| compound | symmetry | theory | remark | result | experiment |
|---|---|---|---|---|---|
| C4H14Li2O12P4 | C2/c | r²SCAN+rVV10 | - | calculated least direct gap 6.34 eV | - |
| monoclinic PbCo(SO4)2 | C2/m, monoclinic | HSE06 | - | calculated least direct gap 4.81 eV; calculated band gap with spin-orbit coupling 4.76 eV | - |
| monoclinic Ag3BiF7 | Cm, monoclinic | HSE06 | - | calculated least direct gap 0.77 eV; calculated band gap with spin-orbit coupling 0.73 eV | - |
| tetragonal Cs2TiI2Cl4 | I4/mmm, tetragonal | HSE06 | - | calculated least direct gap 2.39 eV; calculated band gap with spin-orbit coupling 2.09 eV; calculated least direct gap with spin-orbit coupling 2.14 eV | - |
| Li9Mg3(PO4)4F3 | P63 | HSE06 | - | calculated least direct gap 7.69 eV; calculated band gap with spin-orbit coupling 7.68 eV | - |
| KYMo2O8 | Pbcn | HSE06 | - | calculated least direct gap 5.03 eV; calculated band gap with spin-orbit coupling 5.03 eV | - |
| K2CaV2O7 | P-1 | r2SCAN | - | calculated least direct gap 3.84 eV | - |
| orthorhombic Ba2BeO3 | Cmce, orthorhombic | HSE06 | - | calculated least direct gap 4.34 eV; calculated band gap with spin-orbit coupling 4.31 eV | - |
| monoclinic C18H14N2 | P2_1, monoclinic | HSE06 | - | calculated least direct gap 3.16 eV; calculated band gap with spin-orbit coupling 3.14 eV | - |
| monoclinic SrAl2SiS6 | C2/c, monoclinic | r²SCAN+rVV10 | - | calculated least direct gap 3.28 eV | - |
| monoclinic Cs2Pb2Te3 | C2/c, monoclinic | r²SCAN+rVV10 | - | calculated least direct gap 1.08 eV; calculated band gap with spin-orbit coupling 0.65 eV | - |
| Er3O2F5 | Pnma | r2SCAN | 4f levels left out | calculated least direct gap 6.43 eV | - |
| tetragonal Ti2Pd2InSb | I-42d, tetragonal | HSE06 | - | calculated least direct gap 0.73 eV; calculated band gap with spin-orbit coupling 0.71 eV; calculated least direct gap with spin-orbit coupling 0.71 eV | - |
| MgMn3Se4 | Pmn21 | HSE06 | - | calculated least direct gap 3.18 eV | - |
| tetragonal Tl2YbP4O12 | I-4, tetragonal | HSE06 | - | calculated least direct gap 1.67 eV; calculated band gap with spin-orbit coupling 0.73 eV; calculated least direct gap with spin-orbit coupling 0.73 eV | - |
| trigonal AcMgPuO6 | P312, trigonal | HSE06 | - | calculated least direct gap 2.94 eV | - |
| monoclinic Ba2PtAmO6 | C2/m, monoclinic | HSE06 | - | calculated least direct gap 2.13 eV | - |
| tetragonal Rb4Ca3Cl10 | I4/mmm, tetragonal | HSE06 | - | calculated least direct gap 6.53 eV; calculated band gap with spin-orbit coupling 6.34 eV | - |
| SrMg2Sb2 | P-3m1 | GW (G₀W₀@r²SCAN) | - | calculated least direct gap 2.67 eV; quasiparticle weight at valence top 0.78; quasiparticle weight at conduction bottom 0.79; calculated band gap with spin-orbit coupling 1.74 eV; calculated least direct gap with spin-orbit coupling 2.47 eV | - |
| triclinic KGaAs2O7 | P-1, triclinic | HSE06 | - | calculated least direct gap 5.14 eV; calculated band gap with spin-orbit coupling 5.06 eV | - |
| orthorhombic Cs2CdHfS4 | Fddd, orthorhombic | HSE06 | - | calculated least direct gap 4.01 eV; calculated band gap with spin-orbit coupling 3.99 eV; calculated least direct gap with spin-orbit coupling 4.01 eV | - |
| triclinic Ag2NiPdF6 | P-1, triclinic | r²SCAN+U | - | calculated least direct gap 1.30 eV | - |
| monoclinic Rb3La2PuTe6 | C2/m, monoclinic | HSE06 | - | calculated least direct gap 2.23 eV | - |
| monoclinic C10H18CoN2O8 | P2_1/c, monoclinic | HSE06 | - | calculated least direct gap 4.33 eV | - |
| trigonal LiSr2TcH6 | P-3m1, trigonal | HSE06 | - | calculated least direct gap 2.91 eV; calculated band gap with spin-orbit coupling 2.74 eV | - |
| MgAl2S4 | Pnma | HSE06 | - | calculated least direct gap 4.06 eV; calculated band gap with spin-orbit coupling 4.05 eV | band gap 4.14 eV (single crystal, 300 K, optical energy gap), band gap 4.33 eV (single crystal, 13 K, optical absorption) |
| orthorhombic Bi2OSe2 | Ibam, orthorhombic | HSE06 | - | calculated least direct gap 1.71 eV; calculated band gap with spin-orbit coupling 1.15 eV; calculated least direct gap with spin-orbit coupling 1.20 eV | - |
| monoclinic Li4MnCr3(PO4)4 | Pm, monoclinic | HSE06 | - | calculated least direct gap 3.49 eV | - |
| monoclinic stannous metaphosphate | P2_1/c, monoclinic | r²SCAN+rVV10 | - | calculated least direct gap 4.86 eV; calculated band gap with spin-orbit coupling 4.71 eV | - |
| orthorhombic Pb2ZnNpS5 | Cmc2_1, orthorhombic | r2SCAN | - | calculated least direct gap 0.98 eV; calculated band gap with spin-orbit coupling 0.88 eV | - |
| Ca2ZnMoN4 | Pmn21 | HSE06 | - | calculated least direct gap 3.44 eV; calculated band gap with spin-orbit coupling 3.34 eV | - |
| monoclinic Sr4Ga2O7 | P2_1/c, monoclinic | HSE06 | - | calculated least direct gap 4.79 eV; calculated band gap with spin-orbit coupling 4.78 eV | - |